[SevenNet-0 (machine-learned potential)] Co3PtSiGe (Pm): volume = 12.4 A^3/atom
[PET-OMat-S (machine-learned potential)] MgO (Fm-3m), +1.6% biaxial strain in the (111) plane: volume = 9.9 A^3/atom [experiment: unstrained MgO (Fm-3m): volume 9.34 Å³/atom (diffraction)]
[r2SCAN meta-GGA] cubic Sn2LaNaO6 (Fm-3m, #225): volume = 13.1 A^3/atom
[DFT (PBE)] V4Mn3Fe5 (P63/mmc): volume = 11.7 A^3/atom
[DFT (PBEsol)] Pb2SnZn2S5 (R3m): volume = 21.2 A^3/atom
[PET-OMAD-S+D3(BJ) (machine-learned potential)] hexagonal ordered W0.75Mo0.25S2 (P-6m2, #187), (0001)-plane biaxial strain: +3%: volume = 17.3 A^3/atom
[DFT (PBE)] hexagonal Ni2LuC (P6222, #180): volume = 12.6 A^3/atom
[DFT-LDA] L12 In3Sc: volume = 21.3 A^3/atom [experiment: volume 22.18 Å³/atom (diffraction)]
[r2SCAN meta-GGA] monoclinic ordered AlAs0.875Sb0.125 (Pm, #6), ε_[010] = -2.4%, uniaxial: volume = 23.3 A^3/atom
[DFT (PBE)] FeMn2CSn (P4/mmm), at 8 GPa: volume = 11.3 A^3/atom
[optB88-vdW] tetragonal Ga2NP (P-4m2, #115), ε_[100] = -1.2%, uniaxial: volume = 15.8 A^3/atom
[RPBE] rutile hafnia (P42/mnm, #136): volume = 13.2 A^3/atom [experiment: HfO2 (P21/c): volume 11.53 Å³/atom (diffraction)]
[r2SCAN meta-GGA] tetragonal Zr2CN (P4/mmm, #123), ε_[100] = +2.25%, uniaxial: volume = 12.7 A^3/atom
[DFT-LDA] delafossite PdCoO2 (R-3m), -1% biaxial strain in the (0001) plane: volume = 9.7 A^3/atom
[DFT (PBEsol)] monoclinic NbTi2ZrN4 (P2/m, #10): volume = 10.2 A^3/atom
[DFT (PBEsol)] orthorhombic ordered AlP0.8As0.2 (Imm2, #44), ε_[100] = -3%, uniaxial: volume = 20.6 A^3/atom
[r2SCAN meta-GGA] cubic HfAs (Fm-3m, #225): volume = 19.6 A^3/atom
[rigid-ion Morse (force field)] trigonal ordered Mg0.5Zn0.5O (P3m1, #156), ε_[0001] = -3%, uniaxial: volume = 11.7 A^3/atom
[PET-OMat-S (machine-learned potential)] orthorhombic iron ditelluride, ε_[010] = -2%, uniaxial: volume = 21.0 A^3/atom [experiment: unstrained FeTe2 (Pnnm): volume 21.44 Å³/atom (diffraction)]
[GFN1-xTB (tight binding)] trigonal Ga5InP6 (P3m1, #156): volume = 22.9 A^3/atom
[DFT (PBEsol)] hexagonal FeGe (P6/mmm), no spin: volume = 13.7 A^3/atom [experiment: FeGe (P213): volume 12.89 Å³/atom (diffraction)]
[SevenNet-0 (machine-learned potential)] rhombohedral Sn3TiS8 (R-3m, #166): volume = 23.4 A^3/atom
[r2SCAN meta-GGA] rhombohedral GeSb2Se2Te2 (R-3m, #166): volume = 27.3 A^3/atom
[GFN1-xTB (tight binding)] SnGe3 (P-6m2), -1% biaxial strain in the (0001) plane: volume = 26.0 A^3/atom
[DFT-LDA] hexagonal Pt9Re (P-6m2, #187): volume = 14.7 A^3/atom
[PET-OMat-S (machine-learned potential)] MnCo7 (P4/mmm), +2.4% biaxial strain in the (001) plane: volume = 11.3 A^3/atom
[r2SCAN meta-GGA] rhombohedral ordered Mg0.5Cd0.5Sn0.5Ge0.5O3 (R3, #146): volume = 11.0 A^3/atom
[DFT (PBE)] AgFeC2O6 (R-3), -2% uniaxial strain along [0001] (remark: not the ground state): volume = 11.1 A^3/atom
[DFT (PBE)] orthorhombic CoMnB2 (Pmn21, #31), ε_[001] = -1.2%, uniaxial: volume = 8.0 A^3/atom
[GFN1-xTB (tight binding)] trigonal ordered WS1.5Se0.5 (P3m1, #156), (0001)-plane biaxial strain: +1.2%: volume = 17.8 A^3/atom
[DFT (PBE)] double perovskite MoZnBa2O6: volume = 13.7 A^3/atom
[PET-OMAD-S (machine-learned potential)] CdZnS2 (P3m1), -3% biaxial strain in the (11-20) plane: volume = 21.3 A^3/atom